Task: estimate the HSE06 result for a sheet of MoS2 (+1.5% uniaxial strain in its plane, at right angles to a shortest lattice vector).
Answer: calculated min. direct gap 2.075 eV

Task: estimate the PBE result for SrMgSe2 (R-3m, rhombohedral).
Answer: volume 26 Å³ per atom

Q: What does PET-OMAD-S (machine-learned potential) give for SrMg2 (Cmcm, orthorhombic)?
A: The volume is 31 Å³ per atom.
Experiment gives SrMg2 (P63/mmc) a volume of 31.40 Å³/atom (diffraction).

Task: estimate the HSE06@PBE result for GeSi2O6 (C222) (+2.25% biaxial strain in the (001) plane, other dimensions held).
Answer: calculated band gap 6.1 eV

Task: estimate the PBE result for ordered In0.5Ga0.5As (R-3m, rhombohedral) (at the lattice parameters of InGaP2).
Answer: mean nearest-neighbour distance 2.638 Å and average distance from the As site to its 6 nearest neighbors 2.678 Å

Q: What does AM05 give for WGeSi (Cm, monoclinic) (uniaxial strain ∥ [010]: +2%)?
A: The near-Fermi-level density of states (DOS, window half-width ≈ 0.2 eV) is 0.143 states/eV per atom.

Q: What does PET-MAD-S 1.6 (machine-learned potential) give for Ge2Bi2Te5 (Cm, monoclinic) (uniaxial strain ∥ [100]: +1.5%)?
A: The volume is 34 Å³ per atom.

Task: estimate the PBE result for rock-salt vanadium mononitride.
Answer: heat of formation -1.2 eV atom⁻¹
Measurements on it find a formation enthalpy of -217.3 kJ/mol (B1).

Q: What does HSE06@PBE give for Ge5Si7 (Cm, monoclinic)?
A: The calculated min. direct gap is 1.528 eV.

Task: estimate the PBE result for PdAuAl4 (R-3m, rhombohedral) (at p = 10 GPa).
Answer: volume 17 Å³ per atom

Task: estimate the HSE06 result for rutile germanium oxide (P4_2/mnm, tetragonal).
Answer: calculated min. direct gap 3.688 eV
In experiments on it, the band gap is 4.6 eV (rutile, single crystal, spectroscopic ellipsometry).

Task: estimate the r2SCAN+rVV10 result for Zr3S2Se2Te2 (C2/m, monoclinic) (remark: doubtful).
Answer: near-Fermi-level density of states (DOS, window half-width ≈ 0.2 eV) 0.078 states/eV per atom

Q: What does rev-vdW-DF2 give for phosphorus(III) iodide (PI3) (P6_3, hexagonal)?
A: The calculated min. direct gap is 1.822 eV.

Q: What does MACE-MPA-0 (machine-learned potential) give for ErCo4Si (P-6m2, hexagonal)?
A: The volume is 14 Å³ per atom.

Q: What does PBE give for ScGaAl2O6 (R3)?
A: The cell length a is 5.001 Å, the lattice constant c is 13.67 Å, the density ρ is 4.451 g/cm³ and the mean nearest-neighbour distance is 1.917 Å.

Task: estimate the PBE0@PBE result for MgZn5O6 (P3m1, trigonal) ((0001)-plane biaxial strain: +2%, cell clamped out of plane).
Answer: calculated band gap 3.3 eV

Task: estimate the GW (G₀W₀@PBE) result for Cs2SnPbCl6 (P4/mmm, tetragonal) (+2% isotropic strain within the (001) plane).
Answer: calculated band gap 2.1 eV

Q: What does HSE06@PBE give for ordered Sn0.2Si0.8C (P3m1, trigonal) (uniaxial strain ∥ [1-100]: +3%)?
A: The calculated min. direct gap is 3.422 eV.

Q: What does PET-OMat-S (machine-learned potential) give for Sc2In2YAlN6 (Cm)?
A: The heat of formation is -1.0 eV atom⁻¹.

Task: estimate the PBEsol result for PtNi3Si4 (Pm, monoclinic).
Answer: near-Fermi-level density of states (DOS, window half-width ≈ 0.4 eV) 0.272 states/eV per atom

Q: What does PBE give for La2YLuO6 (P3m1, trigonal) (-2.25% isotropic strain within the (0001) plane)?
A: The calculated band gap is 4.1 eV.

Q: What does PBE give for ZrFe6Ge6 (P6/mmm, hexagonal) (magnetic moments reversed on every other (0001) plane)?
A: The volume is 14 Å³ per atom.
In experiments on ZrFe6Ge6 (P6/mmm), the volume is 13.59 Å³/atom (diffraction).

Q: What does MACE-MPA-0 (machine-learned potential) give for ordered SnS0.6Se0.4 (Imm2, orthorhombic) (remark: without LO-TO splitting)?
A: The highest phonon wavenumber at q = 0 (without LO–TO splitting) is 226 cm^-1.

Task: estimate the MACE-MPA-0 (machine-learned potential) result for AlRhCo2 (Pmmm, orthorhombic) (remark: without LO-TO splitting).
Answer: highest phonon wavenumber at q = 0 (without LO–TO splitting) 291 cm^-1

Q: What does optB88-vdW give for NiCu2Zn (P4/mmm, tetragonal)?
A: The near-Fermi-level density of states (DOS, window half-width ≈ 0.2 eV) is 0.282 states/eV per atom and the avg. Fermi velocity vF is 6.375 10⁵ m/s.

Q: What does SCAN give for Ba2TiPbO6 (P4/mmm, tetragonal)?
A: The heat of formation is -2.7 eV atom⁻¹.

Q: What does PBEsol give for TiNbN2 (P2/m, monoclinic) (+0.8% isotropic strain within the (001) plane)?
A: The calculated band gap is 0.0 eV.

Task: estimate the TPSS result for Y3Si6N11 (P4bm, tetragonal) (-2.25% isotropic strain within the (110) plane).
Answer: me* 2.02 m0

Q: What does PBEsol give for CuPt-ordered InSb0.5As0.5?
A: The volume is 31 Å³ per atom.

Task: estimate the PBE result for ordered Zr0.5Ti0.5O2 (Pmn2_1, orthorhombic) (uniaxial strain ∥ [100]: +2%).
Answer: cell length a 4.008 Å, lattice constant b 6.310 Å, lattice constant c 9.198 Å, density ρ 2.899 g/cm³, mean nearest-neighbour distance 1.900 Å and shortest Zr–neighbor distance in the first coordination shell 1.979 Å
When unstrained Zr0.5Ti0.5O2 (orthorhombic, Pbcn) is measured, the density is 5.15 g/cm³ (theoretical density from unit cell).

Task: estimate the HSEsol result for YAlN2 (R-3m).
Answer: calculated min. direct gap 3.286 eV

Task: estimate the GW (G₀W₀@PBE) result for Ga2AlP3 (P3m1).
Answer: calculated band gap 2.1 eV